formula	space group	case	theory	remark	result	experimental value
Ni2SeO	P4/mmm	at 7.5 GPa	DFT (PBEsol)	-	volumetric strain -4.370 %	-
OSSn	P4/nmm	with the lattice vectors of MoOS	PBE+D3(BJ)	-	electronic DOS in a window of about ±0.2 eV centered on the Fermi energy 0.395 states/eV per atom	-
Mg6GaSb	Pmm2	-	DFT (PBEsol)	-	theoretical density 3.249 g/cm3; average distance from each atom to its closest neighbor 3.019 Å; a-axis length 5.072 Å; b lattice parameter 6.135 Å; cell length c 5.541 Å; mean distance between the magnesium site and the 12 closest atoms 3.127 Å	-
sodium copper palladium fluoride Na4CuPdF8	P-1	+1.6% biaxial (100) strain at constant perpendicular cell length	HSE06 hybrid DFT	-	highest spin moment of any atom 0.815 Bohr magnetons	-
SnAsSe	-	sheet	PBE+D3(BJ)	-	heat of formation -0.02 eV atom⁻¹	-
Ge5Pb6Sn	P3m1	-	DFT (PBEsol)	-	heat of formation 0.20 eV atom⁻¹	-
ordered In0.5Al0.5N	R3m	-	PBE0	-	computed band gap Eg 2.17 eV	In0.5Al0.5N (alloy, wurtzite, P63mc): optical gap = 2.56 eV (film, sputtered on sapphire, degenerate n-type 10^20-10^21 cm-3, Burstein-Moss shifted)
vacancy-ordered double perovskite Cl6Cs2Pt	Fm-3m	+1.5% (001) biaxial strain	GW (G0W0@PBE)	-	computed band gap Eg 4.40 eV	unstrained Cl6Cs2Pt (Fm-3m): optical gap = 2.16 eV (powder)
ordered Zn0.25Cd0.75O	P-43m	uniaxially strained by +0.75% along [001]	r2SCAN meta-GGA	-	theoretical density 6.369 g/cm3; average distance from each atom to its closest neighbor 2.067 Å; smallest first-neighbour distance of cadmium 2.204 Å; d_max from Cd to its first coordination shell 2.204 Å; average strain perpendicular to the loading direction -0.355 %	-
Hf3N7Si4	Immm	-	PET-MAD-S 1.6 (machine-learned potential)	without LO-TO splitting	ω_max(Γ) 751 cm-1	-
lead zirconium niobium oxide Pb2ZrNbO6	P4/mmm	uniaxially strained by +1.5% along [110]	DFT (PBE)	-	electronic DOS in a window of about ±0.2 eV centered on the Fermi energy 0.327 states/eV per atom	-
Zn3STe2	Cm	-1.5% biaxial strain in the (010) plane	DFT (PBE)	-	elastic strain energy 4.172 meV per atom; average in-plane stress (tensile positive) -1.536 GPa	-
vanadium niobium oxide VNbO4	Cmmm	uniaxially strained by -1.5% along [100]	MACE-MPA-0 (machine-learned potential)	-	elastic strain energy 2.831 meV per atom; uniaxial stress σ (positive in tension) -5.223 GPa	-
lead sulfide PbS	P63/mmc	-	DFT (PBEsol)	-	volume 32.1 Å3/atom	PbS (Fm-3m): volume = 26.15 Å³/atom (diffraction)
ordered Zr0.25Ti0.75O2	C222	uniaxially strained by -3% along [001]	DFT-LDA	doubtful	hole effective mass (harmonic mean over directions) 2.740 m0	-
BrPTi	-	isolated sheet, uniaxially strained in-plane by +1.5%, normal to a shortest lattice vector	DFT (PBEsol)	-	workfunction 5.44 eV	-